## MgZnSiO4 (space group C2/m), neutral vacant Mg site (site 1 of 2), 28-atom host supercell
r2SCAN+D3(BJ) results
net spin magnetic moment per cell: 1.999 μB
max. atomic spin moment m_s: 0.206 μB

## NpPd2Si2 (space group I4/mmm), Ge on the Si site, 1-in-10 replacement
DFT-r2SCAN results
remark: not the ground state
electronic density of states near the Fermi level (within about 0.4 eV): 0.808 states/eV per atom
spin polarisation of the electronic states near the Fermi level: 27.60 %
net spin magnetic moment per cell: 19.62 μB
max. atomic spin moment m_s: 3.720 μB

## (100) PtSbSe surface (space group Pmn21), 10.2 Å thick layer
optB88-vdW results
work function: 4.77 eV

## (10-10) Zr3Co2Cu3 surface (space group P-62m), 11.3 Å thick layer
DFT (LDA) results
work function: 3.98 eV

## Sn4S6SeTe (space group R3m), neutral S vacancy (site 2 of 2), 24-atom cell
DFT-r2SCAN results
average nearest-neighbor outward relaxation at the defect site: 0.080 Å
maximum host-atom displacement: 0.570 Å

## SrAuZn3 (space group I4mm)
DFT-r2SCAN results
atomic volume: 20.6 Å3/atom

## (100) Cu2GeSSe2 surface (space group Imm2), 11.7 Å thick layer
BLYP results
work function: 4.92 eV

## lutetium digermanate (space group C2/m)
DFT-r2SCAN results
atomic volume: 13.7 Å3/atom
measured: Lu2Ge2O7 (P41212): volume = 12.43 Å³/atom (diffraction)

## orthorhombic MgSiN2 (space group Pna21), Sb substituting for Mg, 1 in 8
DFT (LDA) results
net spin magnetic moment per cell: 1 μB
max. atomic spin moment m_s: 0.723 μB

## LaAuGa2Al4 (space group P4/mmm), Hg on the Au site, 12.5% Hg doping
DFT-r2SCAN results
remark: doubtful
electronic density of states near the Fermi level (within about 0.4 eV): 0.280 states/eV per atom

## tetragonal strontium hafnium oxide (space group I4/mcm), Zr on the Sr site, 1-in-8 replacement
r2SCAN+rVV10 results
calculated largest energy gap near the Fermi level: 3.741 eV
calculated energy gap between occupied and unoccupied states: 0.343 eV
measured: undoped SrHfO3 (cubic perovskite, Pm-3m): band gap = 6.1 eV

## CaAgGa4 (space group C2/m)
PET-OMAD-S (machine-learned potential) results
remark: without LO-TO splitting
top zone-centre optical mode: 225 1/cm